Calculated properties

formula & space group & system & method & remark & atomic volume [Å³ per atom] & expt. \\
\hline
PbGe & F-43m & uniaxial [111] strain of +0.8% & GGA-PBEsol & - & 32 & - \\
FeNaO$_{2}$ & C2/m & uniaxial [001] strain of +2% & r²SCAN & - & 11 & unstrained FeNaO2 (Pna21): volume = 13.60 Å³/atom (diffraction) \\
HfSi$_{3}$C$_{4}$ & Pm & pressurized to 3 GPa & GFN1-xTB (tight binding) & doubtful: it relaxed to a cell whose proportions differ from the given one's by over 8% & 14 & - \\
ordered CdS$_{0.5}$Te$_{0.5}$ & R3m & - & MACE-MPA-0 (machine-learned potential) & - & 31 & - \\
Sb2SiO5 & Cmc21 & - & GGA-PBE & - & 14 & - \\
WTa & Cmmm & - & PET-OMat-S (machine-learned potential) & - & 17 & - \\
HfZrTi2O8 & P422 & - & r²SCAN & - & 10 & - \\
Sn$_{4}$IrPd$_{3}$La$_{2}$ & P4mm & - & PET-MAD-S 1.6 (machine-learned potential) & - & 23 & - \\
NbCuO$_{3}$ & R-3c & (0001) biaxial strain, ε = -2% & SevenNet-l3i5+D3(BJ) (machine-learned potential) & - & 11 & unstrained NbCuO3 (C2/m): volume = 13.54 Å³/atom (diffraction) \\
WNbSe$_{2}$Te$_{2}$ & P3m1 & - & rev-vdW-DF2 & - & 24 & - \\
Tb3Co2Si3 & Cmcm & - & GGA-PBE & - & 18 & - \\
F6 K2 Ti1 & P-3m1 & - & GGA-PBEsol & - & 15 & volume = 14.63 Å³/atom (diffraction) \\